Relaxed structures from a DFT study of Au on Nb's site in LiNbO3 (R3c)

They can include metastable forms and reference structures, such as a clean host or a free molecule. Learned potentials proposed many of the starting structures, and made any amorphous part.

A periodic cell (AuLi16Nb15O48, charge -3, net moment 1 μB), relaxed in HSE06 with forces of up to 0.17 eV/Å left:
80
Lattice="-5.1376 -8.8986 0 -10.2753 0 0 -5.1376 -2.9662 -9.2559" pbc="T T T"
Li -10.228 -11.816 -9.144
Nb -12.863 -10.367 -8.551
Nb -17.92 -10.321 -8.602
Nb -15.41 -5.949 -8.543
Nb -10.273 -5.931 -8.522
O -9.297 -10.328 -7.946
O -14.507 -10.572 -7.671
O -17.281 -8.809 -7.689
O -12.22 -8.84 -7.665
O -14.417 -7.272 -7.658
O -9.29 -7.259 -7.661
O -6.784 -6.144 -7.666
O -14.69 -4.476 -7.732
O -9.617 -4.417 -7.657
O -11.828 -2.781 -7.666
O -6.803 -2.804 -7.713
O -11.912 -6.123 -7.65
Li -15.414 -8.893 -6.957
Li -10.3 -8.995 -6.929
Li -12.866 -4.357 -6.914
Li -7.618 -4.436 -6.892
Au -5.106 -2.952 -6.293
Nb -12.84 -7.398 -6.215
Nb -7.737 -7.417 -6.214
Nb -10.281 -2.981 -6.23
O -8.679 -8.772 -5.356
O -11.231 -4.3 -5.356
O -16.044 -10.344 -5.336
O -10.979 -10.154 -5.287
O -13.847 -8.728 -5.337
O -16.365 -7.643 -5.325
O -11.231 -7.566 -5.332
O -8.482 -5.993 -5.332
O -13.514 -5.908 -5.339
O -6.377 -4.638 -5.268
O -13.557 -3.181 -5.27
O -8.653 -3.161 -5.342
Li -17.976 -10.389 -4.655
Li -7.674 -1.504 -4.661
Li -15.424 -5.96 -4.639
Li -10.312 -5.925 -4.568
Nb -7.609 -4.482 -3.952
Nb -10.311 -8.982 -3.942
Nb -15.415 -8.905 -3.915
Nb -12.906 -4.366 -3.941
O -9.642 -7.389 -3.056
O -11.844 -5.747 -3.075
O -9.387 -4.695 -3.065
O -11.93 -9.097 -2.981
O -6.774 -9.116 -3.027
O -14.783 -7.384 -3.041
O -4.26 -4.645 -3.048
O -7.053 -2.919 -3.031
O -9.291 -1.324 -3.024
O -4.134 -1.339 -3.007
O -6.747 -5.802 -2.905
O -12.18 -2.931 -2.949
Li -12.801 -7.359 -2.336
Li -7.763 -7.421 -2.312
Li -10.248 -3.029 -2.335
Li -5.151 -2.965 -2.33
Nb -10.26 -5.907 -1.724
Nb -5.145 -5.936 -1.592
Nb -7.702 -1.485 -1.603
Nb -2.556 -1.486 -1.585
O -11.283 -7.238 -0.802
O -13.719 -6.077 -0.838
O -13.474 -8.879 -0.731
O -8.364 -8.857 -0.739
O -6.115 -7.252 -0.702
O -8.65 -6.158 -0.744
O -10.885 -4.397 -0.747
O -5.767 -4.409 -0.694
O -8.694 -2.821 -0.739
O -3.564 -2.795 -0.697
O -11.212 -1.666 -0.689
O -6.066 -1.703 -0.705
Li -10.295 -8.858 -0.043
Li -7.726 -4.479 -0.027
Li -12.796 -4.441 -0.03

A periodic cell (AuLi16Nb15O48, charge -4), relaxed in HSE06 with forces of up to 0.17 eV/Å left:
80
Lattice="-5.1376 -8.8986 0 -10.2753 0 0 -5.1376 -2.9662 -9.2559" pbc="T T T"
Li -5.179 -2.938 -8.829
Nb -17.99 -10.337 -8.56
Nb -12.913 -10.328 -8.583
Nb -15.409 -5.925 -8.545
Nb -10.288 -5.916 -8.527
O -6.905 -2.801 -7.863
O -9.313 -10.453 -7.81
O -14.738 -4.477 -7.781
O -14.55 -10.535 -7.681
O -17.322 -8.824 -7.675
O -12.244 -8.786 -7.697
O -14.447 -7.26 -7.654
O -9.325 -7.252 -7.658
O -6.846 -6.172 -7.725
O -11.931 -6.091 -7.673
O -9.61 -4.4 -7.665
O -11.83 -2.786 -7.667
Li -10.316 -9.034 -6.995
Li -15.436 -8.871 -6.962
Li -7.577 -4.424 -7.02
Li -13.062 -4.224 -6.89
Nb -12.825 -7.362 -6.23
Nb -7.728 -7.371 -6.231
Nb -10.288 -2.972 -6.247
Au -5.666 -2.954 -5.472
O -11.016 -9.865 -5.426
O -13.52 -5.866 -5.358
O -6.323 -4.83 -5.371
O -16.033 -10.333 -5.334
O -13.848 -8.682 -5.333
O -8.652 -8.721 -5.34
O -16.359 -7.649 -5.34
O -11.247 -7.435 -5.31
O -8.496 -5.964 -5.334
O -11.177 -4.298 -5.339
O -13.461 -3.158 -5.28
O -8.65 -3.142 -5.349
Li -17.982 -10.351 -4.7
Li -12.845 -10.283 -4.685
Li -15.355 -6.013 -4.643
Li -10.296 -5.888 -4.551
Nb -7.618 -4.432 -3.988
Nb -12.907 -4.301 -3.981
Nb -15.424 -8.886 -3.927
Nb -10.29 -8.923 -3.948
O -14.787 -7.348 -3.058
O -9.637 -7.346 -3.092
O -11.809 -5.739 -3.076
O -9.321 -4.667 -3.097
O -11.917 -9.097 -2.981
O -6.78 -9.081 -3.039
O -4.24 -4.623 -3.037
O -9.289 -1.294 -3.034
O -4.148 -1.324 -3.047
O -6.743 -5.746 -2.931
O -12.169 -2.901 -2.935
O -7.099 -2.933 -2.942
Li -7.789 -7.36 -2.314
Li -12.802 -7.338 -2.339
Li -10.234 -3.018 -2.339
Li -5.153 -2.952 -2.316
Nb -10.327 -5.895 -1.725
Nb -5.153 -5.908 -1.606
Nb -7.718 -1.464 -1.595
Nb -2.566 -1.459 -1.594
O -8.424 -8.814 -0.813
O -11.285 -7.228 -0.79
O -13.749 -6.09 -0.781
O -8.661 -6.123 -0.798
O -10.911 -4.375 -0.792
O -13.48 -8.852 -0.719
O -6.131 -7.198 -0.717
O -5.77 -4.376 -0.708
O -8.728 -2.804 -0.75
O -3.592 -2.763 -0.711
O -6.083 -1.671 -0.694
O -11.252 -1.643 -0.688
Li -7.742 -4.471 -0.063
Li -10.32 -8.835 -0.047
Li -12.8 -4.413 -0.023

A periodic cell (AuLi16Nb15O48, charge -2, net moment 2 μB), relaxed in HSE06:
80
Lattice="-5.1376 -8.8986 0 -10.2753 0 0 -5.1376 -2.9662 -9.2559" pbc="T T T"
Li -5.133 -2.952 -9.196
Nb -17.948 -10.361 -8.561
Nb -12.878 -10.361 -8.561
Nb -15.408 -5.969 -8.558
Nb -10.273 -5.93 -8.525
O -14.516 -10.58 -7.678
O -9.323 -10.486 -7.748
O -12.218 -8.857 -7.667
O -17.314 -8.841 -7.674
O -14.413 -7.283 -7.67
O -9.287 -7.253 -7.654
O -6.774 -6.157 -7.672
O -11.913 -6.136 -7.657
O -14.694 -4.488 -7.735
O -9.627 -4.417 -7.653
O -11.839 -2.789 -7.666
O -6.814 -2.827 -7.74
Li -15.413 -8.901 -6.954
Li -10.308 -8.962 -6.912
Li -7.632 -4.453 -6.911
Li -12.866 -4.393 -6.909
Au -5.138 -2.965 -6.345
Nb -12.841 -7.402 -6.217
Nb -7.722 -7.418 -6.219
Nb -10.267 -2.974 -6.219
O -11.228 -4.295 -5.351
O -16.045 -10.342 -5.342
O -10.985 -10.179 -5.293
O -13.85 -8.726 -5.341
O -8.684 -8.742 -5.343
O -16.351 -7.63 -5.334
O -11.224 -7.575 -5.34
O -13.506 -5.908 -5.342
O -8.381 -5.929 -5.349
O -6.245 -4.423 -5.294
O -13.6 -3.192 -5.289
O -8.643 -3.149 -5.334
Li -17.986 -10.389 -4.663
Li -12.827 -10.378 -4.658
Li -15.417 -5.922 -4.662
Li -10.273 -5.927 -4.592
Nb -10.316 -8.979 -3.942
Nb -15.411 -8.897 -3.913
Nb -12.893 -4.368 -3.944
Nb -7.614 -4.441 -3.943
O -9.652 -7.382 -3.061
O -11.837 -5.745 -3.062
O -9.335 -4.679 -3.067
O -11.931 -9.094 -2.979
O -6.773 -9.113 -3.033
O -14.776 -7.381 -3.03
O -6.718 -5.785 -2.975
O -4.223 -4.656 -3.022
O -12.18 -2.925 -2.975
O -7.054 -2.917 -3.015
O -9.282 -1.312 -3.026
O -4.141 -1.334 -3.017
Li -12.812 -7.367 -2.33
Li -7.758 -7.415 -2.34
Li -10.247 -3.015 -2.342
Li -5.137 -2.966 -2.315
Nb -10.279 -5.931 -1.711
Nb -5.149 -5.936 -1.592
Nb -7.71 -1.472 -1.592
Nb -2.56 -1.484 -1.592
O -11.295 -7.231 -0.762
O -8.651 -6.163 -0.752
O -10.889 -4.408 -0.756
O -13.492 -8.869 -0.707
O -8.369 -8.859 -0.749
O -6.129 -7.249 -0.712
O -13.768 -6.124 -0.744
O -5.774 -4.409 -0.707
O -8.699 -2.817 -0.747
O -3.573 -2.795 -0.706
O -11.216 -1.681 -0.702
O -6.076 -1.694 -0.699
Li -10.288 -8.867 -0.04
Li -7.724 -4.472 -0.032
Li -12.813 -4.45 -0.029

A periodic cell (AuLi16Nb15O48, charge +4, net moment 2 μB), relaxed in DD-RSH-CAM with forces of up to 0.26 eV/Å left:
80
Lattice="-5.1376 -8.8986 0 -10.2753 0 0 -5.1376 -2.9662 -9.2559" pbc="T T T"
Li -10.232 -3.052 -9.24
Nb -17.963 -10.39 -8.58
Nb -12.907 -10.315 -8.594
Nb -15.464 -6.067 -8.619
Nb -10.268 -5.942 -8.583
O -14.625 -4.359 -7.904
O -6.749 -3.078 -7.922
O -9.511 -10.587 -7.809
O -14.381 -7.209 -7.652
O -9.209 -7.176 -7.658
O -11.875 -6.298 -7.673
O -9.786 -4.404 -7.651
O -14.459 -10.652 -7.643
O -17.452 -8.882 -7.646
O -6.69 -6.081 -7.571
O -11.958 -2.766 -7.59
O -12.16 -9.034 -7.524
Li -10.227 -8.756 -7.133
Li -12.683 -4.605 -7.123
Li -7.923 -4.515 -7.06
Li -15.413 -8.906 -6.887
Au -5.203 -3.09 -6.777
Nb -12.827 -7.427 -6.201
Nb -7.705 -7.41 -6.205
Nb -10.318 -2.94 -6.213
O -5.99 -4.417 -5.543
O -16.026 -10.327 -5.336
O -13.86 -8.701 -5.345
O -8.75 -8.652 -5.29
O -16.367 -7.66 -5.34
O -11.2 -7.709 -5.295
O -13.39 -5.862 -5.349
O -8.314 -5.856 -5.336
O -11.411 -4.211 -5.325
O -8.696 -3.249 -5.347
O -4.092 -2.458 -5.134
O -5.185 -1.839 -5.12
Li -10.271 -5.91 -4.903
Li -15.319 -6.005 -4.604
Li -7.958 -1.517 -4.489
Li -7.544 -10.161 -4.442
Nb -15.395 -8.862 -3.91
Nb -10.184 -8.716 -3.773
Nb -12.738 -4.595 -3.797
Nb -7.851 -4.469 -3.849
O -11.825 -9.148 -3.082
O -6.721 -5.699 -3.066
O -4.196 -4.665 -3.132
O -12.284 -2.961 -3.075
O -7.099 -2.916 -3.137
O -6.718 -9.141 -3.008
O -14.8 -7.341 -3.046
O -9.236 -1.265 -3.043
O -4.08 -1.186 -2.959
O -9.549 -7.276 -2.88
O -11.821 -5.86 -2.897
O -9.402 -4.626 -2.919
Li -10.314 -2.831 -2.38
Li -12.928 -7.511 -2.311
Li -7.55 -7.433 -2.344
Li -5.148 -2.973 -2.339
Nb -5.155 -5.91 -1.622
Nb -7.683 -1.507 -1.615
Nb -2.583 -1.504 -1.572
Nb -10.27 -5.954 -1.5
O -13.399 -8.838 -0.804
O -6.201 -7.188 -0.784
O -11.193 -1.798 -0.804
O -8.294 -8.888 -0.659
O -13.824 -6.17 -0.715
O -5.75 -4.395 -0.739
O -8.691 -2.769 -0.705
O -3.573 -2.802 -0.693
O -6.071 -1.735 -0.727
O -11.245 -7.241 -0.608
O -8.649 -6.098 -0.576
O -10.962 -4.45 -0.626
Li -15.425 -8.942 -0.392
Li -2.703 -4.503 -0.002
Li -7.655 -4.328 -0.017

A periodic cell (AuLi16Nb15O48, charge +3, net moment 3 μB), relaxed in DD-RSH-CAM with forces of up to 0.11 eV/Å left:
80
Lattice="-5.1376 -8.8986 0 -10.2753 0 0 -5.1376 -2.9662 -9.2559" pbc="T T T"
Nb -17.944 -10.372 -8.565
Nb -12.864 -10.354 -8.563
Nb -15.422 -5.961 -8.562
Nb -10.273 -5.93 -8.583
O -14.449 -10.658 -7.651
O -9.472 -10.537 -7.71
O -14.378 -7.188 -7.651
O -9.203 -7.162 -7.672
O -11.876 -6.255 -7.675
O -9.749 -4.391 -7.67
O -14.663 -4.336 -7.696
O -6.695 -2.936 -7.701
O -12.19 -8.967 -7.587
O -17.41 -8.859 -7.648
O -6.694 -6.08 -7.593
O -11.944 -2.758 -7.59
Li -10.212 -8.73 -7.079
Li -12.721 -4.586 -7.07
Li -7.883 -4.482 -7.071
Li -15.406 -8.898 -6.912
Au -5.137 -2.966 -6.548
Nb -12.838 -7.428 -6.21
Nb -7.697 -7.4 -6.212
Nb -10.295 -2.96 -6.211
O -11.051 -10.484 -5.364
O -16.02 -10.338 -5.352
O -13.869 -8.702 -5.355
O -5.944 -4.329 -5.355
O -13.83 -2.982 -5.354
O -8.753 -8.658 -5.344
O -16.363 -7.655 -5.345
O -11.203 -7.711 -5.328
O -13.402 -5.893 -5.34
O -8.269 -5.838 -5.338
O -11.365 -4.243 -5.339
O -8.684 -3.248 -5.335
Li -10.277 -5.93 -4.741
Li -7.669 -10.235 -4.596
Li -15.306 -6.032 -4.591
Li -7.846 -1.52 -4.591
Nb -15.411 -8.896 -3.914
Nb -10.228 -8.794 -3.845
Nb -12.774 -4.537 -3.843
Nb -7.82 -4.463 -3.844
O -4.202 -4.68 -3.103
O -7.087 -2.927 -3.099
O -4.126 -1.303 -3.103
O -6.762 -9.156 -3.046
O -11.858 -9.122 -3.039
O -14.819 -7.369 -3.042
O -6.733 -5.715 -3.032
O -12.236 -2.975 -3.029
O -9.246 -1.281 -3.044
O -9.614 -7.344 -2.93
O -11.827 -5.801 -2.931
O -9.389 -4.658 -2.932
Li -5.136 -2.967 -2.364
Li -12.902 -7.47 -2.33
Li -7.628 -7.446 -2.331
Li -10.285 -2.885 -2.323
Nb -5.155 -5.923 -1.611
Nb -7.695 -1.471 -1.612
Nb -2.567 -1.498 -1.611
Nb -10.276 -5.929 -1.508
O -13.436 -8.839 -0.753
O -6.184 -7.216 -0.752
O -8.296 -8.887 -0.703
O -13.83 -6.173 -0.695
O -5.753 -4.407 -0.73
O -3.589 -2.779 -0.732
O -8.714 -2.741 -0.706
O -11.216 -1.743 -0.745
O -6.083 -1.717 -0.723
O -11.275 -7.23 -0.622
O -8.661 -6.148 -0.611
O -10.901 -4.423 -0.619
Li -15.41 -8.889 -0.253
Li -2.646 -4.455 -0.009
Li -7.678 -4.369 -0.007
Li -5.086 -0.06 -0.008

A periodic cell (AuLi16Nb15O48, charge +2, net moment 2 μB), relaxed in DD-RSH-CAM with forces of up to 0.15 eV/Å left:
80
Lattice="-5.1376 -8.8986 0 -10.2753 0 0 -5.1376 -2.9662 -9.2559" pbc="T T T"
Nb -17.939 -10.37 -8.568
Nb -12.866 -10.336 -8.56
Nb -10.274 -5.954 -8.563
Nb -15.405 -5.923 -8.545
O -14.459 -10.654 -7.659
O -9.45 -10.519 -7.712
O -17.389 -8.856 -7.66
O -14.399 -7.193 -7.653
O -11.902 -6.214 -7.683
O -14.727 -4.362 -7.663
O -9.74 -4.399 -7.667
O -12.251 -8.891 -7.645
O -9.241 -7.186 -7.648
O -6.728 -6.107 -7.644
O -6.7 -2.858 -7.646
O -11.946 -2.762 -7.588
Li -12.768 -4.57 -7.082
Li -7.861 -4.475 -7.083
Li -15.395 -8.887 -6.922
Li -10.295 -8.856 -6.906
Au -5.13 -2.875 -6.49
Nb -12.843 -7.398 -6.212
Nb -7.677 -7.399 -6.225
Nb -10.287 -2.966 -6.21
O -16.009 -10.334 -5.357
O -10.943 -10.285 -5.435
O -13.858 -8.687 -5.35
O -16.346 -7.645 -5.351
O -13.439 -5.846 -5.359
O -8.233 -5.82 -5.36
O -8.703 -8.639 -5.323
O -11.227 -7.634 -5.338
O -11.359 -4.236 -5.331
O -5.956 -4.22 -5.291
O -8.677 -3.237 -5.336
O -13.818 -2.92 -5.326
Li -10.254 -5.998 -4.696
Li -7.664 -1.515 -4.689
Li -7.636 -10.212 -4.584
Li -15.322 -6.005 -4.589
Nb -15.388 -8.91 -3.913
Nb -10.264 -8.925 -3.923
Nb -12.784 -4.538 -3.848
Nb -7.815 -4.467 -3.85
O -11.888 -9.16 -3.053
O -6.752 -9.161 -3.053
O -4.206 -4.674 -3.092
O -7.104 -2.954 -3.058
O -4.109 -1.317 -3.061
O -14.81 -7.373 -3.035
O -9.683 -7.4 -3.003
O -6.73 -5.727 -3.035
O -9.399 -4.693 -2.973
O -12.23 -2.983 -3.022
O -9.26 -1.292 -3.028
O -11.859 -5.813 -2.941
Li -7.689 -7.465 -2.371
Li -12.889 -7.492 -2.33
Li -5.141 -2.979 -2.346
Li -10.29 -2.924 -2.293
Nb -5.154 -5.936 -1.605
Nb -7.696 -1.484 -1.612
Nb -2.567 -1.505 -1.605
Nb -10.285 -5.965 -1.549
O -13.445 -8.855 -0.738
O -8.289 -8.897 -0.696
O -6.171 -7.223 -0.735
O -13.819 -6.173 -0.701
O -8.658 -6.189 -0.67
O -10.877 -4.457 -0.662
O -5.752 -4.414 -0.728
O -8.72 -2.762 -0.713
O -3.582 -2.784 -0.714
O -11.208 -1.743 -0.743
O -6.086 -1.723 -0.726
O -11.288 -7.259 -0.64
Li -15.408 -8.9 -0.19
Li -2.602 -4.452 -0.009
Li -7.697 -4.394 0
Li -5.086 -0.069 -0.02

A periodic cell (AuLi16Nb15O48, charge +1, net moment 1 μB), relaxed in DD-RSH-CAM with forces of up to 0.21 eV/Å left:
80
Lattice="-5.1376 -8.8986 0 -10.2753 0 0 -5.1376 -2.9662 -9.2559" pbc="T T T"
Li -7.712 -7.421 -9.248
Nb -12.871 -10.332 -8.551
Nb -17.975 -10.367 -8.543
Nb -15.42 -5.929 -8.53
Nb -10.253 -5.935 -8.535
O -14.472 -10.629 -7.659
O -9.399 -10.563 -7.659
O -17.378 -8.865 -7.651
O -11.893 -6.206 -7.669
O -6.748 -6.168 -7.665
O -12.248 -8.887 -7.631
O -14.398 -7.199 -7.644
O -9.258 -7.216 -7.646
O -14.774 -4.39 -7.611
O -9.702 -4.41 -7.633
O -11.912 -2.771 -7.622
O -6.723 -2.842 -7.637
Li -12.785 -4.552 -7.068
Li -15.415 -8.878 -6.915
Li -10.294 -8.897 -6.899
Li -7.707 -4.479 -6.894
Au -5.212 -2.915 -6.425
Nb -12.841 -7.385 -6.201
Nb -7.706 -7.412 -6.21
Nb -10.3 -2.947 -6.211
O -16.031 -10.319 -5.351
O -11.003 -10.294 -5.401
O -8.305 -5.885 -5.353
O -13.449 -5.835 -5.354
O -6.18 -4.243 -5.363
O -13.863 -8.676 -5.342
O -8.72 -8.694 -5.328
O -16.365 -7.637 -5.333
O -11.233 -7.626 -5.319
O -11.396 -4.208 -5.343
O -8.725 -3.196 -5.298
O -13.91 -2.976 -5.244
Li -12.842 -10.387 -4.673
Li -5.138 -5.859 -4.691
Li -7.648 -10.244 -4.578
Li -10.211 -5.947 -4.637
Nb -15.391 -8.883 -3.9
Nb -10.269 -8.936 -3.914
Nb -7.67 -4.424 -3.919
Nb -12.784 -4.531 -3.837
O -11.888 -9.145 -3.027
O -6.757 -9.145 -3.035
O -14.792 -7.38 -3.007
O -9.665 -7.427 -2.996
O -11.827 -5.802 -2.965
O -6.68 -5.731 -3.035
O -9.317 -4.728 -3.026
O -4.175 -4.671 -3.04
O -12.221 -2.97 -3.016
O -7.106 -2.932 -2.997
O -9.262 -1.279 -3.022
O -4.116 -1.329 -3.048
Li -7.682 -7.439 -2.374
Li -12.851 -7.468 -2.293
Li -10.237 -2.968 -2.333
Li -5.135 -2.977 -2.317
Nb -10.243 -5.945 -1.578
Nb -5.144 -5.93 -1.593
Nb -7.695 -1.471 -1.589
Nb -2.558 -1.494 -1.589
O -8.297 -8.887 -0.691
O -13.452 -8.842 -0.722
O -11.274 -7.216 -0.668
O -6.153 -7.219 -0.707
O -13.801 -6.161 -0.695
O -8.626 -6.18 -0.673
O -10.847 -4.434 -0.693
O -5.744 -4.409 -0.719
O -3.577 -2.778 -0.704
O -8.716 -2.745 -0.689
O -11.212 -1.726 -0.714
O -6.083 -1.708 -0.699
Li -15.397 -8.888 -0.116
Li -7.688 -4.39 -0.003
Li -5.114 -0.026 -0.011

A periodic cell (AuLi16Nb15O48), relaxed in DD-RSH-CAM:
80
Lattice="-5.1376 -8.8986 0 -10.2753 0 0 -5.1376 -2.9662 -9.2559" pbc="T T T"
Nb -17.953 -10.376 -8.544
Nb -12.858 -10.36 -8.544
Nb -15.414 -5.95 -8.541
Nb -10.272 -5.93 -8.52
O -14.47 -10.616 -7.662
O -17.364 -8.863 -7.655
O -12.235 -8.877 -7.657
O -14.401 -7.225 -7.658
O -6.746 -6.168 -7.667
O -11.845 -2.763 -7.656
O -9.348 -10.598 -7.629
O -9.266 -7.219 -7.64
O -11.895 -6.17 -7.645
O -14.779 -4.417 -7.609
O -9.665 -4.414 -7.64
O -6.706 -2.795 -7.617
Li -15.408 -8.901 -6.939
Li -10.296 -8.926 -6.913
Li -7.67 -4.466 -6.916
Li -12.848 -4.412 -6.905
Au -5.136 -2.965 -6.378
Nb -12.845 -7.408 -6.208
Nb -7.707 -7.417 -6.209
Nb -10.269 -2.964 -6.207
O -8.3 -5.889 -5.352
O -16.025 -10.342 -5.344
O -10.913 -10.336 -5.343
O -13.857 -8.708 -5.344
O -8.702 -8.703 -5.324
O -11.228 -7.66 -5.341
O -16.358 -7.645 -5.336
O -13.46 -5.909 -5.323
O -6.137 -4.28 -5.332
O -11.295 -4.246 -5.347
O -13.772 -3.174 -5.334
O -8.663 -3.184 -5.316
Li -17.995 -10.384 -4.681
Li -12.824 -10.388 -4.681
Li -15.406 -5.91 -4.677
Li -10.271 -5.929 -4.64
Nb -15.409 -8.896 -3.899
Nb -10.274 -8.949 -3.918
Nb -12.884 -4.417 -3.918
Nb -7.656 -4.423 -3.919
O -11.903 -9.145 -3.03
O -6.756 -9.129 -3.02
O -14.795 -7.385 -3.014
O -9.684 -7.402 -3.022
O -11.839 -5.709 -3.021
O -6.687 -5.739 -3.028
O -9.302 -4.701 -3.027
O -4.189 -4.679 -3.001
O -12.232 -2.923 -3.024
O -7.091 -2.934 -2.994
O -9.272 -1.29 -3.015
O -4.132 -1.294 -2.998
Li -12.834 -7.403 -2.357
Li -7.716 -7.419 -2.358
Li -10.261 -2.975 -2.357
Li -5.133 -2.967 -2.312
Nb -10.277 -5.925 -1.633
Nb -5.148 -5.931 -1.585
Nb -7.704 -1.47 -1.586
Nb -2.561 -1.488 -1.585
O -13.461 -8.856 -0.705
O -8.307 -8.877 -0.692
O -11.308 -7.206 -0.714
O -6.158 -7.227 -0.71
O -13.815 -6.163 -0.682
O -8.667 -6.185 -0.7
O -10.866 -4.411 -0.709
O -5.758 -4.413 -0.707
O -8.716 -2.757 -0.694
O -3.576 -2.777 -0.706
O -11.217 -1.71 -0.699
O -6.088 -1.704 -0.698
Li -15.413 -8.886 -0.058
Li -10.263 -8.894 -0.022
Li -12.846 -4.451 -0.017
Li -7.709 -4.434 -0.021

A periodic cell (AuLi16Nb15O48, charge -1, net moment 1 μB), relaxed in DD-RSH-CAM with forces of up to 0.16 eV/Å left:
80
Lattice="-5.1376 -8.8986 0 -10.2753 0 0 -5.1376 -2.9662 -9.2559" pbc="T T T"
Nb -17.925 -10.336 -8.569
Nb -12.848 -10.362 -8.536
Nb -15.415 -5.935 -8.531
Nb -10.269 -5.93 -8.517
O -9.299 -10.451 -7.806
O -14.465 -10.606 -7.657
O -12.238 -8.861 -7.657
O -17.316 -8.823 -7.672
O -14.402 -7.219 -7.653
O -6.75 -6.154 -7.659
O -11.825 -2.755 -7.658
O -9.265 -7.227 -7.649
O -11.892 -6.159 -7.641
O -14.77 -4.415 -7.611
O -9.654 -4.418 -7.64
O -6.714 -2.773 -7.604
Li -15.407 -8.891 -6.941
Li -10.289 -8.949 -6.927
Li -7.663 -4.459 -6.882
Li -12.851 -4.382 -6.907
Au -5.135 -2.965 -6.357
Nb -12.845 -7.402 -6.205
Nb -7.72 -7.427 -6.207
Nb -10.277 -2.968 -6.212
O -11.301 -4.247 -5.351
O -16.03 -10.34 -5.339
O -10.906 -10.324 -5.316
O -13.858 -8.709 -5.343
O -8.697 -8.741 -5.341
O -16.369 -7.648 -5.322
O -11.234 -7.647 -5.337
O -8.377 -5.95 -5.333
O -13.475 -5.91 -5.323
O -6.269 -4.459 -5.29
O -13.76 -3.179 -5.308
O -8.678 -3.189 -5.312
Li -5.152 -5.938 -4.653
Li -12.861 -1.503 -4.68
Li -7.674 -1.505 -4.683
Li -10.292 -5.926 -4.606
Nb -10.28 -8.968 -3.928
Nb -15.412 -8.902 -3.901
Nb -7.627 -4.458 -3.923
Nb -12.902 -4.397 -3.927
O -11.909 -9.15 -3.029
O -6.758 -9.132 -3.014
O -14.802 -7.387 -3.022
O -9.681 -7.416 -3.038
O -6.724 -5.774 -2.952
O -11.858 -5.706 -3.045
O -9.346 -4.721 -3.044
O -4.224 -4.673 -3.021
O -12.225 -2.924 -3.001
O -7.092 -2.948 -2.996
O -9.276 -1.298 -3.016
O -4.126 -1.299 -2.987
Li -12.816 -7.387 -2.353
Li -10.253 -2.999 -2.353
Li -7.732 -7.424 -2.329
Li -5.138 -2.967 -2.312
Nb -10.259 -5.903 -1.664
Nb -5.14 -5.933 -1.579
Nb -7.7 -1.468 -1.589
Nb -2.551 -1.487 -1.577
O -11.287 -7.21 -0.77
O -13.766 -6.123 -0.758
O -13.445 -8.857 -0.725
O -8.307 -8.87 -0.693
O -6.133 -7.231 -0.687
O -8.662 -6.18 -0.705
O -10.861 -4.399 -0.712
O -5.749 -4.413 -0.696
O -8.711 -2.758 -0.691
O -3.567 -2.773 -0.698
O -11.211 -1.692 -0.685
O -6.081 -1.712 -0.699
Li -15.374 -8.857 -0.009
Li -10.271 -8.877 -0.027
Li -12.822 -4.444 -0.02
Li -7.712 -4.44 -0.019

A periodic cell (AuLi16Nb15O48, charge -2), relaxed in DD-RSH-CAM with forces of up to 0.19 eV/Å left:
80
Lattice="-5.1376 -8.8986 0 -10.2753 0 0 -5.1376 -2.9662 -9.2559" pbc="T T T"
Li -20.463 -11.781 -9.224
Nb -17.895 -10.295 -8.62
Nb -12.839 -10.366 -8.535
Nb -15.414 -5.916 -8.526
Nb -10.27 -5.928 -8.528
O -9.268 -10.304 -7.993
O -14.457 -10.599 -7.661
O -17.282 -8.791 -7.7
O -12.238 -8.846 -7.668
O -14.407 -7.213 -7.655
O -9.262 -7.23 -7.669
O -6.754 -6.133 -7.658
O -9.647 -4.416 -7.653
O -11.818 -2.747 -7.671
O -11.889 -6.15 -7.643
O -14.759 -4.399 -7.623
O -6.693 -2.742 -7.594
Li -10.275 -8.98 -6.959
Li -15.414 -8.882 -6.96
Li -12.847 -4.353 -6.925
Li -7.637 -4.431 -6.86
Au -5.099 -2.942 -6.353
Nb -12.848 -7.401 -6.212
Nb -7.74 -7.428 -6.208
Nb -10.291 -2.971 -6.232
O -8.692 -8.775 -5.367
O -13.858 -8.713 -5.352
O -11.307 -4.251 -5.365
O -16.034 -10.342 -5.345
O -10.887 -10.308 -5.312
O -16.385 -7.659 -5.322
O -11.241 -7.639 -5.339
O -8.489 -6.021 -5.322
O -13.487 -5.913 -5.334
O -13.731 -3.175 -5.299
O -8.689 -3.201 -5.329
O -6.401 -4.652 -5.242
Li -12.859 -1.508 -4.684
Li -7.654 -1.537 -4.688
Li -5.167 -5.975 -4.637
Li -10.333 -5.922 -4.588
Nb -10.28 -8.978 -3.94
Nb -15.418 -8.913 -3.917
Nb -7.615 -4.502 -3.938
Nb -12.922 -4.39 -3.939
O -11.874 -5.71 -3.074
O -9.411 -4.742 -3.051
O -4.26 -4.662 -3.056
O -11.909 -9.154 -3.042
O -6.761 -9.138 -3.02
O -14.815 -7.39 -3.046
O -9.673 -7.429 -3.045
O -12.225 -2.931 -2.99
O -7.093 -2.948 -3.015
O -9.286 -1.307 -3.026
O -4.123 -1.305 -2.987
O -6.756 -5.797 -2.877
Li -12.805 -7.373 -2.359
Li -10.255 -3.02 -2.357
Li -7.743 -7.428 -2.309
Li -5.157 -2.966 -2.337
Nb -10.245 -5.879 -1.686
Nb -5.141 -5.932 -1.587
Nb -7.696 -1.488 -1.613
Nb -2.549 -1.486 -1.584
O -13.716 -6.082 -0.868
O -13.429 -8.869 -0.758
O -11.281 -7.222 -0.821
O -8.302 -8.864 -0.697
O -6.121 -7.235 -0.682
O -8.662 -6.173 -0.707
O -10.864 -4.388 -0.714
O -5.739 -4.413 -0.691
O -8.713 -2.766 -0.698
O -3.56 -2.77 -0.7
O -11.211 -1.681 -0.682
O -6.075 -1.723 -0.714
Li -10.285 -8.865 -0.046
Li -7.715 -4.452 -0.027
Li -12.806 -4.434 -0.034
